Crystal, Space group, Theory, Result, experiment
CuAuI4, C2/c, r2SCAN+rVV10, volume 33.4 Å³ per atom, -
trirutile Li2TiF6, -, the RPA on the volume (on PBEsol's orbitals), volume by the RPA 10.60 Å³ per atom, volume = 10.64 Å³/atom (diffraction)
Cs2MgTeS, Ima2, HSEsol, energy of formation -1.31 eV per atom, -
RhO(OH), P212121, r2SCAN, energy of formation -1.02 eV per atom, -
BeSiB2P4, I-4, PBE, net moment 0.00 μB per atom, -
Ba3Al2GeP3, Cc, "a learned potential, which relaxed it where DFT didn't", "volume, as a learned potential alone relaxes it 27.84 Å³ per atom; formation energy, as a learned potential alone relaxes it -0.925 eV per atom; energy above rivals, as a learned potential alone relaxes it 96 meV per atom", -
InNbS2, P-6m2, r2SCAN+rVV10, volume 19.7 Å³ per atom, -
CsOsO4, I4_1/a, r2SCAN, energy of formation -1.40 eV per atom, -
ZrVSi, I4/mmm, PBE, energy of formation -0.75 eV per atom, -
K3AgCu2O6, P-1, r2SCAN+rVV10, shear modulus 30 GPa; Young's modulus 78 GPa, -
NaCuFe2S4, I-4, r2SCAN, energy of formation -0.68 eV per atom, -
Cs2SeCl6, Fm-3m, PBE, volume 33.7 Å³ per atom, volume = 30.00 Å³/atom (diffraction)